First-principles data

1. Ca2Mg2Al15 (R-3m): r²SCAN mean atomic volume 18.8 Å³ per atom
2. Zn$_3$PdSr (Cmcm): r²SCAN mean atomic volume 20.0 Å³ per atom
3. C8H15N3S (P-1): r²SCAN+rVV10 mean atomic volume 8.6 Å³ per atom
4. Al$_3$Fe$_2$Ca (Cmcm): r²SCAN mean atomic volume 17.6 Å³ per atom
5. Cs3BaMn2F9 (P-3m1): r²SCAN+U mean atomic volume 18.8 Å³ per atom
6. MnZr$_{10}$Sb$_5$ (I422): r²SCAN mean atomic volume 21.8 Å³ per atom
7. TiLaOSe$_2$ (C2/m): r²SCAN mean atomic volume 19.8 Å³ per atom
8. Mg$_4$LaSi$_2$ (P4$_2$/mnm): r²SCAN mean atomic volume 21.8 Å³ per atom
9. ZnSr$_3$Ge$_3$ (C2/m): r²SCAN mean atomic volume 26.2 Å³ per atom
10. C$_3$H$_4$N$_6$O$_4$ (Pna2$_1$): r²SCAN+rVV10 mean atomic volume 9.2 Å³ per atom; vs measured: volume = 9.60 Å³/atom (150 K, diffraction)
11. FeTe$_2$O$_5$ (Pna2$_1$): r²SCAN+U mean atomic volume 15.0 Å³ per atom
12. NiSbAs (Pmn2$_1$): r²SCAN mean atomic volume 18.6 Å³ per atom
13. Rb2Th2Se5 (Cmce): r²SCAN+rVV10 mean atomic volume 30.6 Å³ per atom
14. AgTa4Se6S2 (C2/m): r²SCAN+rVV10 mean atomic volume 21.0 Å³ per atom
15. C$_3$H$_9$Br$_3$P$_2$ (P2$_1$/c): r²SCAN+rVV10 mean atomic volume 13.5 Å³ per atom
16. Mn$_3$Cr$_2$NbP$_6$O$_{24}$ (P1): r²SCAN+U mean atomic volume 12.1 Å³ per atom